crystal; space group; system; observed; theory; result
LiCaCl3; R3c; -; -; r2SCAN+rVV10; volume 23 Å³ per atom
AcTeSe; P4bm; -; -; r2SCAN+rVV10; formation energy -1.9 eV per atom
Zr2HCl4; Pm; -; -; optB86b-vdW; volume 19 Å³ per atom
Ba2AuPF2; P63/mmc; -; -; DFT-r2SCAN; formation energy -2.6 eV per atom
Na2PdC2; P-3m1; -; -; DD-r2SCANH with spin-orbit coupling; excess of the least direct gap over the band gap by DD-r2SCANH 0.12 eV
CaTc2Ge2; I4/mmm; -; -; DFT-PBE; formation energy -0.3 eV per atom
Ba3B6O11F2; P21; -; -; DFT-r2SCAN; magnetic moment 0.0 μB per atom
CsSbSe2; P21/c; -; -; r2SCAN+rVV10; magnetic moment 0.0 μB per atom
Mg5Zn3Ta4O18; P3; -; -; the Bethe-Salpeter equation (on r2SCAN's bands, from G0W0's gap); calculated photon energy of the first bright exciton (counted from G0W0's gap) 5.52 eV
NbSiS4; C2/m; -; -; DFT-r2SCAN; calculated band gap 0.0 eV
AuCd3; P63cm; -; volume 20.38 Å³/atom (diffraction); DFT-r2SCAN; volume 21 Å³ per atom
NaCaScF6; P3; compare: mixture; -; PBEsol against the same mixture; energy in PBEsol above the mixture of its competing phases 37 meV per atom